Computed values

Bi$_{2}$GeTe$_{4}$ (R$\bar{3}$m, No. 166)
functional: HSE
calculated bandgap energy: 1.0 eV
expt.: band gap = 0.2 eV (0 K)

In$_{7}$Bi$_{7}$Ba$_{16}$KIO$_{48}$ (F$\bar{4}$3m, No. 216)
functional: r2SCANh
calculated bandgap energy: 1.5 eV

sodium trivanadate (P2$_{1}$/m, No. 11)
functional: HSE
calculated bandgap energy: 3.4 eV

ordered Sn$_{0.1}$Ge$_{0.9}$ (P$\bar{1}$, No. 2)
functional: HSE
calculated bandgap energy: 0.5 eV
expt.: Sn0.1Ge0.9 (alloy, Fd-3m): smallest direct gap = 0.53 eV (film, 59 nm, 82 K, photovoltage spectroscopy)

ilmenite-type magnesium metagermanate
functional: HSE06+D3
calculated bandgap energy: 6.2 eV
expt.: MgGeO3 (Pbca): optical gap = 5.68 eV (polycrystal, 295 K, diffuse reflectance)

Tl2WO4 (P-1)
functional: HSE
calculated bandgap energy: 3.9 eV

CdF2·2H2O (I-4m2)
functional: HSE
calculated bandgap energy: 5.6 eV

lithium borocarbide (P6$_{3}$/mmc, No. 194)
functional: HSE06+D3
calculated bandgap energy: 1.6 eV

AuAg$_{32}$Li$_{8}$F$_{39}$ (P4, No. 75)
functional: HSE
calculated bandgap energy: 1.0 eV

TiZnCa$_{2}$O$_{5}$ (Pnma, No. 62)
functional: HSE
calculated bandgap energy: 3.4 eV

CaB2O4 (I-4)
functional: HSE
calculated bandgap energy: 8.7 eV

GaZn$_{3}$AgS$_{5}$ (P1, No. 1)
functional: HSE
calculated bandgap energy: 2.8 eV

TaLaCaO$_{4}$F$_{2}$ (P$\bar{1}$, No. 2)
functional: HSEsol
calculated bandgap energy: 5.9 eV

Cu2ZnGeTe2S2 (P1)
functional: HSE06 with spin-orbit coupling
calculated bandgap energy: 1.1 eV

barium borophosphate (P3$_{1}$21, No. 152)
functional: HSE
calculated bandgap energy: 7.5 eV

Cu$_{3}$Y$_{3}$Sb$_{4}$ (I$\bar{4}$3d, No. 220)
functional: HSE
calculated bandgap energy: 0.6 eV